Computed values

aragonite (calcium carbonate), at the r2SCAN geometry
functional: r2SCAN with independent particles and G0W0's gap, where absorption reaches 1 per μm
calculated optical bandgap (Eg^opt): 8.46 eV

BeAl2O4 (space group Pnma)
functional: LAK
ΔHf: -3.2 eV/atom
lab value: formation enthalpy = -2299 kJ/mol (orthorhombic)

hcp scandium
functional: optB86b-vdW
spin moment of scandium: 0.00 μ_B

cadmium ferrite (CdFe2O4)
functional: DFT (r2SCAN)
calculated VBM–CBM gap: 1.5 eV
lab value: band gap = 2.3 eV (n-type electrode)

nickel(II) carbonate (NiCO3) (space group R-3c, No. 167)
functional: DFT (PBE)
calculated VBM–CBM gap: 1.7 eV

CsCl-type ZrRu
functional: r2SCANh
cell length a: 3.255 angstrom
lab value: a = 3.253 Å (diffraction)

BaV2O5(SeO3) (space group Pnma, No. 62)
functional: r2SCAN+D4
calculated smallest direct band-gap energy Eg,dir: 2.22 eV
lab value: band gap = 2.13 eV (powder, UV-vis diffuse reflectance)

rock-salt MnO (space group Fm-3m), on the r2SCAN+U structure
functional: G0W0 from r2SCAN+U
calculated VBM–CBM gap: 3.1 eV
lab value: band gap = 3.6 eV (298 K)